First-principles data

We ran r²SCAN on cubic ordered HgTe0.75Se0.25 (space group P-43m) and found that its calculated energy gap between occupied and unoccupied states is 0.000 eV.

When SiO2 (space group P1) is calculated with PBEsol+D3 (remark: doubtful: it includes the strain energy of another functional's geometry), the ΔHf is -2.66 eV/atom. Experiment gives SiO2 (phase not stated) a formation enthalpy of -217.7 kcal/mol (298 K, crystalline).

We ran r²SCAN on the (100) surface of Ag2GeS3 (space group Cmc21) (11.7 Å film) (remark: doubtful: it includes the strain energy of another functional's geometry) and found that its surface formation energy is 0.18 J m⁻².

When S substituting for P in zinc-blende aluminum phosphide (space group F-43m) (substituted fraction x = 1/27) is calculated with PBEsol, the calculated largest energy gap near the Fermi level is 1.462 eV and the calculated energy gap between occupied and unoccupied states is 0.000 eV. In experiments on undoped AlP (F-43m), the band gap is 2.5 eV.

When the (110) surface of Ti2AgCu (space group P4mm) (4.5 Å film) is calculated with r²SCAN+SOC, the density of states within about 0.2 eV of the Fermi energy is 1.107 states/eV per atom.

When Ga substituting for Al in RuPtAl2 (space group Fm-3m) (12.5% Ga) is calculated with PBEsol, the density of states within about 0.4 eV of the Fermi energy is 0.347 states/eV per atom.

When Co substituting for Cr in Rb2KCrF6 (space group Fm-3m) (1 in 4) is calculated with PBE, the a-axis length is 8.975 Å, the mean distance between the dopant and its 6 nearest neighbours is 1.977 Å and the atomic volume change ΔΩ/Ω0 is 0.222 %.

We ran HSE06 on orthorhombic SnSi2C3 (space group Cmc21) and found that its calculated bandgap is 3.41 eV.